With r2SCAN+D4, we obtain for cubic SrF2 a longitudinal speed of sound of 5.34 km/s, a transverse speed of sound of 2.88 km/s and a Debye temperature of 379 K. In experiments on it, the longitudinal speed of sound is 5.248 km/s (fluorite, 295 K, Hill average of single-crystal constants, ultrasonic pulse), the transverse speed of sound is 2.845 km/s (300 K, Hill average of single-crystal elastic constants) and the Debye temperature is 372.8 K (fluorite, 300 K, from elastic constants, Hill average of single-crystal constants, ultrasonic pulse). Calculations on thiospinel CuRh2S4 with revPBE+D3 yield a longitudinal speed of sound of 5.44 km/s, a transverse speed of sound of 2.37 km/s and a Debye temperature of 314 K. With revPBE, we obtain for spinel CdCr2Se4 (space group Fd-3m) a longitudinal speed of sound of 4.17 km/s, a transverse speed of sound of 2.15 km/s and a Debye temperature of 248 K. Experiment gives it a Debye temperature of 237 K (polycrystal, calorimetric, low-temperature heat capacity). With revPBE+D3, we obtain for rhombohedral B4C a longitudinal speed of sound of 13.6 km/s, a transverse speed of sound of 8.39 km/s and a Debye temperature of 1417 K. When it is measured, the longitudinal speed of sound is 14.3 km/s, the transverse speed of sound is 8900 m/s (300 K) and the Debye temperature is 1300 K (rhombohedral). With SCAN, we obtain for chalcopyrite AgGaS2 (space group I-42d) a longitudinal speed of sound of 4.53 km/s, a transverse speed of sound of 2.07 km/s and a Debye temperature of 247 K. Experimentally, it has a Debye temperature of 255 K (T -> 0 K). Calculations on B3 AlP with revPBE+D3 yield a longitudinal speed of sound of 7.99 km/s, a transverse speed of sound of 4.40 km/s and a Debye temperature of 534 K. As measured, it has a Debye temperature of 687 K (300 K). Calculations on chalcopyrite CuFeS2 with r2SCAN meta-GGA yield a longitudinal speed of sound of 5.31 km/s, a transverse speed of sound of 2.52 km/s and a Debye temperature of 321 K. Experiment gives it a longitudinal speed of sound of 4.72 km/s (tetragonal chalcopyrite, ceramic, 300 K, ultrasonic 5 MHz transducer), a transverse speed of sound of 2.536 km/s (tetragonal chalcopyrite, ceramic, 300 K, ultrasonic 5 MHz transducer) and a Debye temperature of 319 K (tetragonal chalcopyrite, ceramic, 300 K, from elastic constants, derived from ultrasonic sound velocities). With DFT (PBE), we obtain for alpha-La2S3 a longitudinal speed of sound of 4.77 km/s, a transverse speed of sound of 2.56 km/s and a Debye temperature of 289 K. As measured, La2S3 (Pnma) has a Debye temperature of 317 K (α). Calculations on LaNiC2 (space group Amm2) with vdW-DF-cx yield a longitudinal speed of sound of 6.15 km/s, a transverse speed of sound of 3.50 km/s and a Debye temperature of 482 K. Experiment gives it a Debye temperature of 445 K (orthorhombic Amm2, calorimetric, low-temperature specific heat).